DFT results

Crystal; Space group; observed; Theory; Remark; Result
tetragonal Cu; No. 139; Cu (Fm-3m): volume = 11.58 Å³/atom (diffraction); EAM (force field); doubtful: it relaxed to a cell whose proportions differ from the given one's by over 8%; volume 12 Å3/atom
Ba4PdCuZn2; P-6m2; -; HSE03; -; theoretical band gap 0.0 eV